Computed values

tin platinum sulfide (Sn3PtS8) [P-1], Cl atom occupying a S lattice site (site 1 of 4), 1 of 16 replaced / GGA-PBE (remark: doubtful) / calculated widest gap in the density of states around E_F 0.840 eV
Mg2SnS3 [P-3m1], Br substituting for S (next to 3 Mg and 3 Sn), 1 in 27 / PBE0 (remark: doubtful) / calculated widest gap in the density of states around E_F 0.942 eV / total spin moment per cell 1 Bohr magnetons
kyanite (Al2SiO5) [P-1], neutral Si vacancy (site 1 of 2), 32-atom simulation cell / DFT-LDA / calculated widest gap in the density of states around E_F 4.750 eV / calculated occupied-unoccupied gap 0.032 eV [measured: undoped Al2SiO5 (kyanite, P-1): band gap = 9.4 eV (300 K, normal-incidence specular reflectance)]
indium aluminum nitride (In5AlN6) [P3m1] / r2SCANh+D4 / calculated widest gap in the density of states around E_F 0.964 eV / calculated occupied-unoccupied gap 0.964 eV
MgZn4O5 [C2/m], Sn substituting for Zn (site 1 of 2), 1 in 12 / PBEsol0 / calculated widest gap in the density of states around E_F 2.564 eV / calculated occupied-unoccupied gap 2.564 eV [measured: Zn0.8Mg0.2O (alloy, wurtzite, P63mc): optical gap = 3.75 eV (film, 300 K, nominal composition, Mg fraction 0.1725 by EDX, Tauc plot of absorption)]
silicon(IV) oxide [Ima2] / HSE06@PBE / calculated widest gap in the density of states around E_F 7.463 eV / calculated occupied-unoccupied gap 7.463 eV [measured: SiO2 (P3121): band gap = 8.6 eV (XPS valence edge plus core-level electron energy loss onset)]
benitoite-type BaTiSi3O9, neutral H interstitial defect, 28-atom simulation cell / r2SCANh / calculated widest gap in the density of states around E_F 3.748 eV / total spin moment per cell 1 Bohr magnetons / maximum local spin moment 0.770 Bohr magnetons
SnSi4C5 [P3m1] / PBE0@PBE / calculated widest gap in the density of states around E_F 2.496 eV / calculated occupied-unoccupied gap 2.496 eV
magnesium difluoride [Imma] / DFT-LDA / calculated widest gap in the density of states around E_F 6.265 eV / calculated occupied-unoccupied gap 6.265 eV [measured: MgF2 (P42/mnm): optical gap = 11.8 eV (single crystal, approximate one-photon absorption edge)]
scandium aluminum nitride (Sc2AlN3) [Immm], Hg atom occupying an Al lattice site, -1.5% (001) biaxial strain ({110} of the parent cubic lattice), 1 out of 5 replaced / HSEsol (remark: doubtful) / calculated widest gap in the density of states around E_F 0.611 eV / total spin moment per cell 0.997 Bohr magnetons
wurtzite carborundum, Al atom occupying a Si lattice site, biaxial ε_∥ = -0.5% on (0001), 12.5% Al / GGA-PBE / calculated widest gap in the density of states around E_F 2.047 eV / calculated occupied-unoccupied gap 0.000 eV [measured: undoped SiC (2H, P63mc): band gap = 3.3 eV (indirect)]
magnesium yttrium sulfide (MgY2S4) [I4_1/amd], Ti atom occupying an Y lattice site, 1 of 8 replaced / GGA-PBEsol / calculated widest gap in the density of states around E_F 1.235 eV / calculated occupied-unoccupied gap 0.000 eV [measured: undoped MgY2S4 (monoclinic): band gap = 2.38 eV]
TeSe5 [P1], neutral interstitial Se, 30-atom simulation cell / HSE06@PBE / calculated widest gap in the density of states around E_F 1.344 eV / calculated occupied-unoccupied gap 1.344 eV
β-trisilicon tetranitride, neutral H interstitial defect, 28-atom simulation cell / mBJ / calculated widest gap in the density of states around E_F 5.608 eV / calculated occupied-unoccupied gap 0.000 eV [measured: undoped Si3N4 (amorphous): band gap = 5.0 eV (approximate value)]
galena (lead sulphide) [Fm-3m] / GGA-PBE / calculated widest gap in the density of states around E_F 0.307 eV / calculated occupied-unoccupied gap 0.307 eV [measured: band gap = 0.42 eV (300 K)]
cubic strontium titanium oxide / revPBE / calculated widest gap in the density of states around E_F 1.885 eV / calculated occupied-unoccupied gap 1.885 eV [measured: band gap = 3.2 eV (powder, photoelectrochemical photocurrent spectrum)]
WSeS [P-3m1], neutral S vacancy (site 1 of 2), 36-atom cell / rev-vdW-DF2 / calculated widest gap in the density of states around E_F 0.251 eV / calculated occupied-unoccupied gap 0.251 eV [measured: WSeS (P3m1): optical gap = 1.9 eV (film, 1 layer, 0 K, photoluminescence)]
HfSiC2 [R3m], at a (0001) biaxial strain of +2.25%, indices referred to the ordered structure's axes / r2SCAN meta-GGA / calculated widest gap in the density of states around E_F 1.726 eV / calculated occupied-unoccupied gap 1.726 eV
palladium copper oxide (PdCu2O4) [C2/c], neutral Pd vacancy, 28-atom simulation cell / HSE03 / calculated widest gap in the density of states around E_F 0.249 eV / calculated occupied-unoccupied gap 0.249 eV / maximum local spin moment 0.526 Bohr magnetons
LuInAsCl, two-dimensional crystal / HSE06+D4 / calculated widest gap in the density of states around E_F 2.422 eV / calculated occupied-unoccupied gap 2.422 eV
SnGeO4 [Cmmm], neutral Sn-on-Ge antisite, 24-atom simulation cell / PBE0+D3(BJ) / calculated widest gap in the density of states around E_F 3.942 eV / calculated occupied-unoccupied gap 3.942 eV
Al2PAs [P-4m2], neutral Al vacancy, 32-atom simulation cell / PBE+D3(BJ) (remark: doubtful: the moment doesn't fit the electron count, so bands are partly filled on this k-mesh) / calculated widest gap in the density of states around E_F 0.957 eV / calculated occupied-unoccupied gap 0.000 eV
SiGe [P2_1/m], biaxial ε_∥ = +2% in (001) ∥ {110}_cubic / HSE06@PBE / calculated widest gap in the density of states around E_F 0.906 eV / calculated occupied-unoccupied gap 0.906 eV [measured: Si0.5Ge0.5 (alloy, amorphous): optical gap = 1.45 eV (film, hydrogenated a-Si,Ge:H, about 50 at.% Ge, glow discharge, Tauc plot)]
indium gallium aluminum arsenide (InGa2AlAs4) [P-4m2] / GGA-PBEsol / calculated widest gap in the density of states around E_F 0.381 eV / calculated occupied-unoccupied gap 0.381 eV
Na2Si2Se5 [Cmcm], neutral Si vacancy (site 2 of 2), 36-atom simulation cell / PW91 / calculated widest gap in the density of states around E_F 0.489 eV / calculated occupied-unoccupied gap 0.489 eV
WMo3Se4Te4 [Imm2], neutral W-on-Mo antisite (next to 3 Se and 3 Te), 24-atom simulation cell / HSE06@PBE / calculated widest gap in the density of states around E_F 1.129 eV / calculated occupied-unoccupied gap 1.129 eV
tritin tetranitride [P31c], C atom occupying a N lattice site (site 4 of 4), 1 of 16 replaced / PBEsol0 / calculated widest gap in the density of states around E_F 2.197 eV / calculated occupied-unoccupied gap 2.197 eV / total spin moment per cell 1 Bohr magnetons / maximum local spin moment 0.545 Bohr magnetons [measured: undoped Sn3N4 (Fd-3m): band gap = 1.6 eV (powder, soft X-ray absorption and emission spectroscopy)]
calcium difluoride [I4/mmm], +1.5% biaxial strain in the (001) plane / GGA-PBE / calculated widest gap in the density of states around E_F 7.197 eV / calculated occupied-unoccupied gap 7.197 eV [measured: unstrained CaF2 (Fm-3m): band gap = 12.0 eV]
beryllium monoxide [P4_2/mnm], neutral O vacancy, 32-atom simulation cell / HSE06 hybrid DFT / calculated widest gap in the density of states around E_F 5.771 eV / calculated occupied-unoccupied gap 5.771 eV [measured: undoped BeO (adamantine): band gap = 10.5 eV (300 K)]
HfZr3O8 [Pmm2], neutral O vacancy (site 1 of 6), 24-atom cell / GGA-PBE / calculated widest gap in the density of states around E_F 2.644 eV / calculated occupied-unoccupied gap 1.059 eV
In2AlAs3 [I-4m2] / HSE03 / calculated widest gap in the density of states around E_F 0.756 eV / calculated occupied-unoccupied gap 0.756 eV
tetragonal lead titanium oxide [P4mm], neutral O vacancy (2-fold site), biaxially strained by +0.5% in the (001) plane, cell of 30 atoms / rSCAN / calculated widest gap in the density of states around E_F 1.084 eV / calculated occupied-unoccupied gap 0.831 eV